DFT results

According to GFN1-xTB (tight binding), orthorhombic NbW$_{3}$S$_{8}$ [Pmm2, No. 25] (+1.2% equibiaxial strain in (010)) has an atomic volume of 17 Å^3/atom.
According to DFT (PBEsol), BaCaTi2O6 [Fm-3m] (-1.2% biaxial strain in the (001) plane) has an atomic volume of 12 Å^3/atom.
At the DFT (PBEsol) level, monoclinic ordered CuAlS$_{1.5}$Se$_{0.5}$ [C2, No. 5] shows an atomic volume of 19 Å^3/atom.
In experiments on GeO2 (P42/mnm), the volume is 9.20 Å³/atom (diffraction). At the MACE-MPA-0 (machine-learned potential) level, rutile GeO2 [P42/mnm] shows an atomic volume of 10 Å^3/atom.
When unstrained RuO2 (P42/mnm) is measured, the volume is 10.46 Å³/atom (diffraction). According to PET-OMAD-S (machine-learned potential), rutile ruthenium dioxide (-1% equibiaxial strain in (001)) has an atomic volume of 10 Å^3/atom.
When LaS (Fm-3m) is measured, the volume is 24.24 Å³/atom (diffraction). At the PET-MAD-S 1.6 (machine-learned potential) level, NaCl-type lanthanum monosulfide shows an atomic volume of 26 Å^3/atom.
According to MACE-MPA-0 (machine-learned potential), hexagonal ordered Ba$_{0.5}$Sr$_{0.5}$MnO$_{3}$ [P$\bar{6}$m2, No. 187] (remark: not the ground state) has an atomic volume of 14 Å^3/atom.
According to DFT (PBEsol), MgZnTe2 [R3m] has an atomic volume of 31 Å^3/atom.
At the DFT (PBE) level, monoclinic IrPd$_{2}$Ni$_{5}$Si$_{8}$ [Pm, No. 6] (ε_[100] = +0.75%, uniaxial) shows an atomic volume of 13 Å^3/atom.
According to DFT (PBE), orthorhombic ordered CuBr$_{0.5}$I$_{0.5}$ [Pmc2$_{1}$, No. 26] has an atomic volume of 26 Å^3/atom.
At the DFT (PBEsol) level, YbYH2O4 [Pm] shows an atomic volume of 10 Å^3/atom.
Experimentally, Au5Sn (R32) has a volume of 17.88 Å³/atom (diffraction). According to PET-OMat-S (machine-learned potential), Au5Sn [R32] has an atomic volume of 19 Å^3/atom.
At the r²SCAN+rVV10 level, trigonal ordered Sn$_{0.25}$Si$_{0.75}$O$_{2}$ [P3m1, No. 156] shows an atomic volume of 19 Å^3/atom.
According to DFT (PBE), trigonal ZrMoN$_{2}$ [P$\bar{3}$m1, No. 164] (+3% equibiaxial strain in (11$\bar{2}$0)) has an atomic volume of 12 Å^3/atom.
Measurements on unstrained ZnGeN2 (Pna21) find a volume of 11.40 Å³/atom (diffraction). According to PW91, ZnGeN2 [R3m] (-1.6% biaxial strain in the (0001) plane) has an atomic volume of 12 Å^3/atom.
According to DFT (PBE), monoclinic V$_{2}$H (divanadium hydride) [C2/m, No. 12] (+3% equibiaxial strain in (001)) has an atomic volume of 10 Å^3/atom.
At the PET-OMat-S (machine-learned potential) level, orthorhombic ordered Co$_{2}$Hf$_{0.5}$Zr$_{0.5}$Si$_{2}$ [Cmmm, No. 65] (pressure: 5 GPa) shows an atomic volume of 13 Å^3/atom.
At the PET-OMat-S (machine-learned potential) level, cubic Ni$_{2}$AlO$_{4}$ [Fd$\bar{3}$m, No. 227] shows an atomic volume of 10 Å^3/atom.
As measured, unstrained SiC (P3m1) has a volume of 10.33 Å³/atom (diffraction). According to MACE-MPA-0 (machine-learned potential), 21R-silicon carbide [R3m, No. 160] (ε_[1$\bar{1}$00] = -1%, uniaxial) has an atomic volume of 10 Å^3/atom.
According to CHGNet 0.3.0 (machine-learned potential), rhombohedral Zr$_{4}$WC$_{5}$ [R$\bar{3}$m, No. 166] (ε_[0001] = +1.2%, uniaxial) has an atomic volume of 13 Å^3/atom.
At the Stillinger-Weber (force field) level, trigonal Cd$_{6}$Se$_{5}$Te [P3m1, No. 156] shows an atomic volume of 29 Å^3/atom.
At the DFT-LDA level, orthorhombic CdSnSbBi [Pmm2, No. 25] (remark: doubtful: it relaxed to a cell whose proportions differ from the given one's by over 8%) shows an atomic volume of 27 Å^3/atom.
According to DFT (PBEsol), monoclinic ordered Cd$_{0.5}$Zn$_{0.5}$O [Cm, No. 8] has an atomic volume of 14 Å^3/atom.
At the PET-OMat-S (machine-learned potential) level, tetragonal CoAgCu$_{3}$ [I4mm, No. 107] shows an atomic volume of 13 Å^3/atom.